Calculations on hexagonal TiZr$_8$ (P6/mmm) with r2SCAN+rVV10 yield a calculated bandgap energy of 0.00 eV.
Calculations on RbNaCuP (P21/m) with WC yield a calculated bandgap energy of 0.83 eV.
Calculations on a 2D sheet of monoclinic VTeI (P2$_1$/m) (2 ML) with HSEsol yield a calculated bandgap energy of 1.04 eV.
Calculations on the (001) surface of Ca3RhCu (Pmmn) (12.9 Å film) with HSE06 yield a calculated bandgap energy of 0.00 eV.
Calculations on a (100) slab of tetragonal SrRh$_2$Sn$_2$ (I4/mmm) (thickness t = 8.8 Å) with rev-vdW-DF2 yield a calculated bandgap energy of 0.00 eV.
Calculations on the (100) surface of alpha-TeO2 (P41212) (9.7 Å film) with HSE06 yield a calculated bandgap energy of 4.05 eV. When bulk TeO2 (α, P41212) is measured, the optical gap is 3.75 eV.
Calculations on a 2D sheet of UO$_2$Br with HSE06 yield a calculated bandgap energy of 2.22 eV.
With v2-sregTM, we obtain for a (0001) slab of hexagonal IrZn$_2$Ge (P6$_3$/mmc) (thickness t = 8.2 Å) a calculated bandgap energy of 0.00 eV.
Calculations on orthorhombic SrPdNiGa$_5$ (Imm2) with HSE12s yield a calculated bandgap energy of 0.00 eV.
With r2SCAN, we obtain for a (100) slab of monoclinic FeIr$_2$ (C2/m) (thickness t = 4.7 Å) (remark: not the ground state) a calculated bandgap energy of 0.00 eV.
With HSE06, we obtain for rhombohedral PdCu (R$\bar{3}$m) a calculated bandgap energy of 0.00 eV. Experiment gives PdCu (Pm-3m) a band gap of 0 eV (metallic, no gap).
With HSEsol, we obtain for BaLa4 (I4/mmm) a calculated bandgap energy of 0.00 eV.
With r2SCAN, we obtain for the (11-20) surface of Al2NP (R3m) (5.2 Å film) a calculated bandgap energy of 1.23 eV.
With HSE06, we obtain for Ba3Ca3As4P2 (R32) a calculated bandgap energy of 0.67 eV.
With HSE06, we obtain for a (010) slab of monoclinic Ga$_2$Ge$_2$O$_7$ (C2/m) (thickness t = 8.5 Å) a calculated bandgap energy of 4.64 eV.
Calculations on a sheet of TaWSe4 (Pmma) (1 layer) with MS-B86bl yield a calculated bandgap energy of 0.00 eV.